AgCu4Sb [F-43m] was studied in r²SCAN, where its bulk modulus K equals 121 GPa.
Within r²SCAN, Ir5Ru2Co2 [P-1] is found to have a bulk modulus K of 314 GPa.
Within r²SCAN, Mg4Sb2O9 [P-1] is found to have a bulk modulus K of 151 GPa.
Within r²SCAN, MgSrP3O2N5 [P21/c] is found to have a bulk modulus K of 111 GPa.
YNbGe [I4/mmm] was studied in r²SCAN, where its bulk modulus K equals 105 GPa.
TbTlS2 [R-3m] was studied in r2SCAN+rVV10, where its bulk modulus K equals 53 GPa.
C4H20B20Te4 [P-1] was studied in r2SCAN+rVV10, where its bulk modulus K equals 12 GPa.
Within r²SCAN, AlPt2Sr2 [C2/c] is found to have a bulk modulus K of 71 GPa.
Within r²SCAN, SrZnV2O7 [P21/c] is found to have a bulk modulus K of 85 GPa.
AgSr2F6 [P-1] was studied in r²SCAN, where its bulk modulus K equals 59 GPa.
Ga2RhGe [Cmcm] was studied in r²SCAN, where its bulk modulus K equals 113 GPa.
As measured, PtO2 (Pa-3) has a bulk modulus of 314 GPa. PtO2 [P63mc] was studied in r2SCAN+rVV10, where its bulk modulus K equals 97 GPa.
Within r²SCAN, CrNbHf [Imma] is found to have a bulk modulus K of 126 GPa.
Within r²SCAN, Sn8Mg8La5 [C2/m] is found to have a bulk modulus K of 52 GPa.
Within r²SCAN, CaTi2TeO8 [C2/m] is found to have a bulk modulus K of 96 GPa.
Within r²SCAN, NpCs6O6 [R-3] is found to have a bulk modulus K of 24 GPa.
Within r2SCAN+rVV10, Bi4SnIn2Ba2 [C2/m] is found to have a bulk modulus K of 31 GPa.
MnZnMgF6 [P-31c] was studied in r2SCAN+U, where its bulk modulus K equals 97 GPa.
Within r2SCAN+U, Co2SeO3F2 [Pnma] is found to have a bulk modulus K of 81 GPa.
Within r²SCAN, Al3Pd4Si [R3] is found to have a bulk modulus K of 170 GPa.
In experiments on MgSiO3 (Pbcn), the bulk modulus is 112 GPa (protoenstatite). MgSiO3 [Pbcn] was studied in r²SCAN, where its bulk modulus K equals 116 GPa.
Within r²SCAN, In2Ag2SiS6 [Cc] is found to have a bulk modulus K of 38 GPa.
Within r²SCAN, MgSiP2 (magnesium silicon diphosphide) [Pna21] is found to have a bulk modulus K of 78 GPa.
TeSe2 [C2] was studied in r2SCAN+rVV10, where its bulk modulus K equals 22 GPa.